{"compound": "Sr2Bi2O2S3", "space_group": "C2/m", "method": "HSE", "calculated lowest direct bandgap [eV]": 2.16}
{"compound": "Y-123 (Ba2Cu3O7Y)", "method": "r²SCAN", "G [GPa]": 65, "Young's modulus [GPa]": 167, "lab value": "shear modulus 63.1 GPa (corrected for porosity, extrapolated to 0 K, by ultrasonic pulse-echo measurement, on a polycrystal), Young's modulus 157.9 GPa (powder, 0 K, ultrasonic pulse-echo)"}
{"compound": "hexagonal Co4HoNi", "space_group": "P-6m2", "method": "r²SCAN", "remark": "4f moments left out", "magnetic moment [μB per atom]": 1.12}
{"compound": "rhombohedral ordered CdTe0.8S0.2", "space_group": "R3m", "method": "r²SCAN", "volume [A^3/atom]": 33.1}
{"compound": "tetragonal Al2AsBi", "space_group": "I-42d", "method": "Slack's formula on r2SCAN+D3's elastic constants", "Slack-model lattice thermal conductivity κL at room temperature [W m-1 K-1]": 6.35}
{"compound": "triclinic Ca2Ge2O10TiZr", "space_group": "P-1", "method": "HSE", "formation energy from the elements [eV per atom]": -2.78}
{"compound": "monoclinic Cu2SiS3", "space_group": "Cc", "method": "AMSET without the carriers' screening of phonons (r2SCAN's bands fitted to HSE06's, with spin-orbit coupling)", "electron mobility at 600 K (AMSET) [cm²/Vs]": 37, "AMSET power factor at 600 K and optimal electron doping [μW/(cm K²)]": 10.9, "AMSET thermopower at n = 10¹⁹ cm⁻³ and T = 600 K [uV/K]": -359, "zT_max (n-type, 600 K, assumed κ_lat)": 0.43, "AMSET electron mobility along the second-best axis at 600 K [cm²/Vs]": 33, "Fröhlich scattering rate for electrons in the pristine material at 600 K [per ps]": 50.2}
{"compound": "orthorhombic CeNi", "space_group": "Cmcm", "method": "r²SCAN", "volume [A^3/atom]": 20.5}
{"compound": "monoclinic PSb3Sn2Zn2", "space_group": "C2", "method": "strained cells' levels (r2SCAN, without spin-orbit coupling)", "deformation potential constant for holes [eV]": 2.2}
{"compound": "rhombohedral Au2Sr3", "space_group": "R-3", "method": "r²SCAN", "mass density [g/cm3]": 6.57, "ΔE vs. competing phases [meV atom⁻¹]": -6, "E_coh [eV per atom]": 3.13, "density of states at the Fermi level [per eV per atom]": 0.54}
{"compound": "rhombohedral GeLi2Pd2", "space_group": "R-3m", "method": "r2SCAN, from the Fermi surface", "direction-averaged plasma frequency [eV]": 6.42}
{"compound": "trigonal GeH2La2", "space_group": "P-3m1", "method": "HSE", "calculated lowest direct bandgap [eV]": 0.39, "calculated Eg^SOC [eV]": 0.10, "mass density [g/cm3]": 5.26, "ΔE vs. competing phases [meV atom⁻¹]": 116}
{"compound": "tetragonal B2NbTa2", "space_group": "P4/mbm", "method": "r²SCAN", "volume [A^3/atom]": 12.6}
{"compound": "orthorhombic As4ThY3", "space_group": "Cmmm", "method": "r²SCAN", "G [GPa]": 57, "Young's modulus [GPa]": 141}
{"compound": "orthorhombic CsHgI3", "space_group": "Pmma", "method": "HSE", "calculated band gap Eg [eV]": 2.54}
{"compound": "Mo3Mn3B4", "space_group": "Amm2", "method": "r²SCAN", "remark": "the magnetic order is undecided", "magnetic moment [μB per atom]": 0.00}